DFT results

Q: What does LDA give for VZn2Al (No. 123)?
A: The ΔE_f is -0.19 eV atom⁻¹.

Q: What does PET-MAD-S 1.6 (machine-learned potential) give for rock-salt LuS?
A: The arithmetic mean of the Voigt and Reuss shear moduli is 53.84 GPa, the Hill-averaged Young's modulus is 138.0 GPa, the C11 is 266.0 GPa, the C12 is 25.11 GPa, the C44 is 29.24 GPa and the ν (Hill average) is 0.282.

Q: What does PBE+D3(BJ) give for InBi (P4/nmm)?
A: The lattice parameter a is 4.912 Å, the cell parameter along the c axis is 4.889 Å, the density is 9.117 g/cc and the ⟨d_NN⟩ is 3.135 Å.
As measured, it has a = 5.01, c = 4.782 Å (300 K, quoted from Kubiak and Janczak).

Q: What does PBE give for D022 NbPd3 ((100)-plane biaxial strain: +1.6%)?
A: The DOS near E_F (about ±0.2 eV) is 0.499 states/eV per atom, the ⟨v_F⟩ is 4.416 10⁵ m/s, the strain energy is 5.090 meV per atom and the average in-plane stress (tensile positive) is 3.239 GPa.

Task: estimate the PBEsol result for ScLuTi2O6 (P-3m1) (at 5 GPa).
Answer: volume per atom 11.4 Å^3/atom

Task: estimate the MACE-MPA-0 (machine-learned potential) result for Al4PAsSb2 (I-4).
Answer: lowest optical-branch frequency at the BZ center (negative for an imaginary mode) 82.51 cm-1

Task: estimate the vdW-DF-cx result for westerveldite (FeAs).
Answer: largest single-site spin moment (m_max) 0.973 μ_B
Experimentally, FeAs (Pnma) has an ordered moment of 0.5 μB (MnP type, for Fe, double helix magnetic order).

Task: estimate the PBEsol result for BaSr2Ti3O9 (No. 164) ((0001)-plane biaxial strain: +1.5%).
Answer: strain energy 5.939 meV per atom and average in-plane stress (tensile positive) 5.434 GPa